With DFT (r2SCAN), we obtain for monoclinic PuCa$_{2}$LiS$_{4}$ in P2/m, monoclinic a volume of 22.5 Å³ per atom. With DFT (r2SCAN), we obtain for hexagonal CuNiMo in P$\bar{6}$m2, hexagonal a volume of 12.3 Å³ per atom. Calculations on rhombohedral AlAg$_{2}$Mg$_{4}$ in R$\bar{3}$m, rhombohedral with DFT (r2SCAN) yield a volume of 19.9 Å³ per atom. Calculations on rhombohedral BaGeS$_{2}$O$_{8}$ in R$\bar{3}$m, rhombohedral with DFT (r2SCAN) yield a volume of 13.0 Å³ per atom. With DFT (r2SCAN), we obtain for orthorhombic RbNpO$_{5}$C in Pmn2$_{1}$, orthorhombic a volume of 17.8 Å³ per atom. With r2SCAN+rVV10, we obtain for monoclinic C$_{4}$H$_{10}$ClF$_{2}$N in P2$_{1}$/c, monoclinic a volume of 8.6 Å³ per atom. Measurements on it find a volume of 9.31 Å³/atom (293 K, diffraction). Calculations on tetragonal Zn$_{4}$Au$_{3}$RhLa$_{2}$ in P$\bar{4}$m2, tetragonal with DFT (r2SCAN) yield a volume of 20.0 Å³ per atom. Calculations on cubic MnHgCs$_{2}$Br$_{6}$ in Fm$\bar{3}$m, cubic with r2SCAN+U+rVV10 yield a volume of 32.5 Å³ per atom. With DFT (r2SCAN), we obtain for rhombohedral PtEuH$_{6}$ in R$\bar{3}$m, rhombohedral a volume of 10.0 Å³ per atom. With r2SCAN+rVV10, we obtain for rhombohedral InCs$_{2}$SbI$_{6}$ in R$\bar{3}$, rhombohedral a volume of 45.9 Å³ per atom. Calculations on rhombohedral UHg$_{2}$TlI$_{6}$ in R$\bar{3}$, rhombohedral with r2SCAN+U yield a volume of 45.0 Å³ per atom. With DFT (r2SCAN), we obtain for monoclinic AlAu$_{8}$Cu$_{2}$ in C2/m, monoclinic a volume of 16.2 Å³ per atom. Calculations on orthorhombic AuPtLa in Pmma, orthorhombic with DFT (r2SCAN) yield a volume of 22.8 Å³ per atom. With DFT (r2SCAN), we obtain for orthorhombic Rh$_{6}$Ti$_{5}$Sc in Cmmm, orthorhombic a volume of 15.2 Å³ per atom. With DFT (r2SCAN), we obtain for hexagonal Ga$_{2}$InAu$_{2}$ in P6$_{3}$/mmc, hexagonal a volume of 20.2 Å³ per atom. With DFT (r2SCAN), we obtain for tetragonal NiCoY$_{2}$C in P4/mmm, tetragonal a volume of 17.2 Å³ per atom.